orthorhombic tantalum digermanide (TaGe2) (space group Pnma), +0.5% strain applied along the [100] axis by PET-OMAD-S (machine-learned potential) -> volume 16.6 Å³/atom [expt.: unstrained TaGe2 (P6222): volume 15.79 Å³/atom (diffraction)]
zircon-type hafnium silicate, +1.5% strain applied along the [110] axis by r²SCAN -> volume 10.7 Å³/atom [expt.: unstrained HfSiO4 (I41/amd): volume 10.73 Å³/atom (diffraction)]
Ga4NP2Sb (space group P3m1) by GGA-PBEsol -> volume 19.7 Å³/atom
orthorhombic In4NAs3 (space group Pmm2) by SevenNet-0 (machine-learned potential) -> volume 25.9 Å³/atom
hexagonal LiO (space group P63/mmc), -4.5% biaxial strain in the (10-10) plane by PET-MAD-S 1.6 (machine-learned potential) -> volume 7.3 Å³/atom [expt.: unstrained LiO (P63/mmc): volume 8.37 Å³/atom (diffraction)]
wolframite-type GaTaO4 (space group P2/c) by SevenNet-l3i5 (machine-learned potential) -> volume 11.0 Å³/atom
cubic Pt7Al (space group Fm-3m) by HISS -> volume 14.8 Å³/atom
trigonal SrRhGaO6 (space group P312) by PET-OMat-S (machine-learned potential) -> volume 14.0 Å³/atom
orthorhombic gallium vanadate (GaVO4) (space group Pnc2) by mBEEF -> volume 9.8 Å³/atom
FePt6In (space group P4/mmm) by GGA-PBEsol -> volume 15.1 Å³/atom
monoclinic BaAu2SiS3Se (space group C2), ordering with C2 symmetry, 40% of pairs unlike by HSE -> volume 25.8 Å³/atom
2H beta-CuCNS, -3% strain applied along the [11-20] axis by r²SCAN -> volume 16.7 Å³/atom [expt.: unstrained CuCNS (Pbca): volume 16.53 Å³/atom (diffraction)]
trigonal PtCu3Al6 (space group P3m1), under biaxial strain of +2.4% in the (0001) plane by EAM (force field) -> volume 16.4 Å³/atom
hexagonal CeRhIn (space group P-62m), under biaxial strain of +1.5% in the (0001) plane by SOGGA11 -> volume 22.1 Å³/atom
L11 PtCu by GGA-PBEsol -> volume 13.4 Å³/atom
cubic LaAg5 (space group F-43m) by GGA-PBEsol -> volume 19.7 Å³/atom